Simulation summary

According to r²SCAN+D3(BJ), NbTaIn₂O₈ [P2] (+1.5% biaxial strain parallel to (010)) has a V/N of 12.2 Å³ per atom.
According to LDA, Al₃In₃P₅N [P3m1] has a V/N of 20.6 Å³ per atom.
According to PET-OMat-S (machine-learned potential), D019 GaFe₃ [P6₃/mmc] has a V/N of 12.2 Å³ per atom. In experiments on GaFe3 (Pm-3m), the volume is 12.67 Å³/atom (diffraction).
At the PBEsol level, Na3Au3H4F2 [Cm] shows a V/N of 14.8 Å³ per atom.
At the PET-OMAD-S (machine-learned potential) level, SnInPt [F4̄3m] shows a V/N of 21.8 Å³ per atom.
According to HSE06, Sr3Ga3Ge2SbO14 [P321] has a V/N of 13.6 Å³ per atom.
According to SCAN+rVV10, Mg2NiIr [Fm-3m] has a V/N of 13.8 Å³ per atom.
At the HSE03+SOC level, V₄C [I4₁/amd] shows a V/N of 11.6 Å³ per atom.
According to HSE06, CoTiSi [P4/nmm] has a V/N of 13.0 Å³ per atom.
At the vdW-DF3-opt2 level, Ta₆C₅ [C2/m] shows a V/N of 11.9 Å³ per atom.
At the MACE-MPA-0 (machine-learned potential) level, LuAP (LuAlO₃) [R3̄c] shows a V/N of 10.0 Å³ per atom.
According to PET-OMAD-S (machine-learned potential), SnGeSi [P3̄m1] has a V/N of 25.4 Å³ per atom.
According to PBEsol, Mg2LaTaO6 [P21/c] has a V/N of 12.3 Å³ per atom.
According to LDA, Ti3NbRu [R3m] has a V/N of 15.1 Å³ per atom.
According to PBEsol, RuWNbTi [Pmmm] has a V/N of 15.4 Å³ per atom.
At the r²SCAN+SOC level, Ir₃Ru [Cmmm] shows a V/N of 14.0 Å³ per atom.